DFT results

Compound & Space group & lab value & Theory & Remark & Enthalpy of formation [eV atom⁻¹] \\
\hline
HfSiO4 & P63mc, no. 186 & HfSiO4 (I41/amd): formation enthalpy -2050 kJ/mol, or -3.542 eV/atom (powder, 298 K, drop solution calorimetry) & rSCAN & doubtful: it includes the strain energy of another functional's geometry & -3.32 \\
WMoO6 & P4/mmm, no. 123 & - & WC & doubtful: it includes the strain energy of another functional's geometry & -2.02 \\
MgHfO3 & I4/mcm, no. 140 & - & MACE-MPA-0 (machine-learned potential) & - & -3.01 \\
Au3AgCu4Sn4 & Amm2 & - & PBEsol & - & -0.09 \\
WMo3Se2Te6 & Cm & - & r²SCAN+rVV10 & doubtful: it includes the strain energy of another functional's geometry & -0.34 \\
Cs4CaCo3F12 & P1, no. 1 & - & PBE+U & - & -2.93 \\
BiInO2Se & I4mm, no. 107 & - & SevenNet-l3i5 (machine-learned potential) & - & -1.01 \\
CuCoFeF6 & P321, no. 150 & - & PBE+U & - & -2.24 \\
KScTi2O6 & P4/mmm & - & PBE & - & -2.78 \\
MoSeTe & P-6m2 & - & rev-vdW-DF2 & - & -0.44 \\
TaWSi4 & Cmmm, no. 65 & - & RPBE & doubtful: it includes the strain energy of another functional's geometry & -0.33 \\
Pb2ZrNbO6 & R3m, no. 160 & - & PBEsol & - & -2.31 \\
Sn2GeSe3 & P-3m1 & - & PET-OMAD-S (machine-learned potential) & - & -0.37 \\
Mo3ReS8 & P-6m2, no. 187 & - & r²SCAN+rVV10 & doubtful: it includes the strain energy of another functional's geometry & -0.88 \\
ZrTiMo2Si4 & Pmm2, no. 25 & - & PBE & - & -0.34 \\
PbHgS2 & P-6m2, no. 187 & - & optB86b-vdW & doubtful: it includes the strain energy of another functional's geometry & -0.16 \\
HfTa3Si4 & Pm, no. 6 & - & PBEsol & - & -0.57 \\
LiCaVO4 & Cmcm, no. 63 & - & PBE+U & - & -2.83 \\
Y6InGaN8 & C2/m, no. 12 & - & SCAN & doubtful: it includes the strain energy of another functional's geometry & -1.49 \\
cubic YOF & F-43m, no. 216 & YOF (R-3m): formation enthalpy -1235 kJ/mol (powder, 298 K, oxide melt drop solution calorimetry) & WC & doubtful: it includes the strain energy of another functional's geometry & -3.91 \\
Ca2SnPbO6 & Fm-3m, no. 225 & - & MACE-MPA-0+D3(BJ) (machine-learned potential) & - & -2.02 \\
Pb2HfSnO6 & Fm-3m, no. 225 & - & MACE-MPA-0 (machine-learned potential) & - & -2.12 \\
Ta3MoS5Se3 & Cm & - & r2SCAN & doubtful: it includes the strain energy of another functional's geometry & -1.01 \\
TaNbN2 & P-6m2 & - & PET-OMAD-S (machine-learned potential) & - & -1.31 \\